DFT results

GGA-PBEsol predicts that silver incorporated on the zinc sublattice (AgZn) in ZnAl₂GeN₄ in I4̄2m (1 out of 5) has a theoretical widest gap near the Fermi level of 2.091 eV and a theoretical gap between filled and empty levels of 0.000 eV.
r2SCAN50 gives a neutral Ru interstitial in ZrRuI6 in P31m (24-atom cell) a theoretical widest gap near the Fermi level of 4.043 eV and a theoretical gap between filled and empty levels of 4.043 eV.
r2SCAN+rVV10 predicts that a neutral Cr vacancy in CrI3 in P-31m (24-atom cell) has a theoretical widest gap near the Fermi level of 0.811 eV and a theoretical gap between filled and empty levels of 0.000 eV. In experiments on undoped CrI3 (phase not stated), the band gap is 1.2 eV (bulk, approximate).
HSE06 gives ZrVSi2O7 in C2 a theoretical widest gap near the Fermi level of 2.848 eV, a theoretical gap between filled and empty levels of 2.848 eV and a largest spin moment on one atom of 2.665 μB.
HSE06 predicts that a neutral carbon-site vacancy (VC) in LiBC₂O₄F₂ in Cmcm (simulation box of 40 atoms) has a theoretical widest gap near the Fermi level of 4.778 eV and a theoretical gap between filled and empty levels of 4.778 eV.
B3LYP gives a neutral zinc-site vacancy (VZn) (site 3 of 3) in Cd₃HgZn₃S₇ in R3m (simulation box of 42 atoms) (remark: doubtful: the moment doesn't fit the electron count, so bands are partly filled on this k-mesh) a theoretical widest gap near the Fermi level of 1.300 eV, a theoretical gap between filled and empty levels of 0.000 eV, a net spin moment of the cell of 1 μB and a largest spin moment on one atom of 0.351 μB.
GGA-PBEsol predicts that sodium incorporated on the silicon sublattice (NaSi) in stishovite (silicon(IV) oxide) in P4₂/mnm (1 out of 16) (remark: doubtful: the moment doesn't fit the electron count, so bands are partly filled on this k-mesh) has a theoretical widest gap near the Fermi level of 4.952 eV and a theoretical gap between filled and empty levels of 0.000 eV. In experiments on undoped SiO2 (P42/mnm), the optical gap is 8.75 eV (single crystal, 290 K, optical absorption threshold).
r²SCAN predicts that rhenium incorporated on the silicon sublattice (ReSi) (site 1 of 2) in α-trisilicon tetranitride (1 out of 12) (remark: doubtful) has a theoretical widest gap near the Fermi level of 1.530 eV. Measurements on undoped Si3N4 (P31c) find an optical gap of 5.6 eV (powder, diffuse reflectance edge).
r2SCAN+D3(BJ)-ATM gives hexagonal zinc metatitanate a theoretical widest gap near the Fermi level of 3.483 eV and a theoretical gap between filled and empty levels of 3.483 eV. Measurements on it find a band gap of 3.1 eV.
PBE0 gives chlorine incorporated on the selenium sublattice (ClSe) (site 2 of 2) in ordered PbS₀.₃₇₅Se₀.₅Te₀.₁₂₅ in P4/mmm (1 out of 8) a theoretical widest gap near the Fermi level of 0.400 eV and a theoretical gap between filled and empty levels of 0.000 eV.
LDA predicts that NaHgF3 in R3c has a theoretical widest gap near the Fermi level of 1.404 eV and a theoretical gap between filled and empty levels of 1.404 eV.
HSE06 predicts that iron incorporated on the manganese sublattice (FeMn) in MgMnC₂O₆ in R3̄ (1 out of 4) (remark: doubtful) has a theoretical widest gap near the Fermi level of 4.163 eV.
RS-DDH predicts that germanium incorporated on the tin sublattice (GeSn) in Tl₂Sn₂S₃ in C2/c (1 out of 8) has a theoretical widest gap near the Fermi level of 1.287 eV and a theoretical gap between filled and empty levels of 1.287 eV.
DD-r2SCANH gives a neutral Ge vacancy (6-fold site) in ZrTiGe2O8 in Cm (36-atom cell) (remark: doubtful) a theoretical widest gap near the Fermi level of 1.639 eV.
LDA predicts that a neutral Pt-on-Se antisite (next to 3 Pt) in SnPt2S2Se4 in C2/m (27-atom cell) has a theoretical widest gap near the Fermi level of 0.530 eV and a theoretical gap between filled and empty levels of 0.530 eV.
GGA-PBEsol gives ordered AgAlSe₁.₅Te₀.₅ in C2 a theoretical widest gap near the Fermi level of 1.015 eV and a theoretical gap between filled and empty levels of 1.015 eV.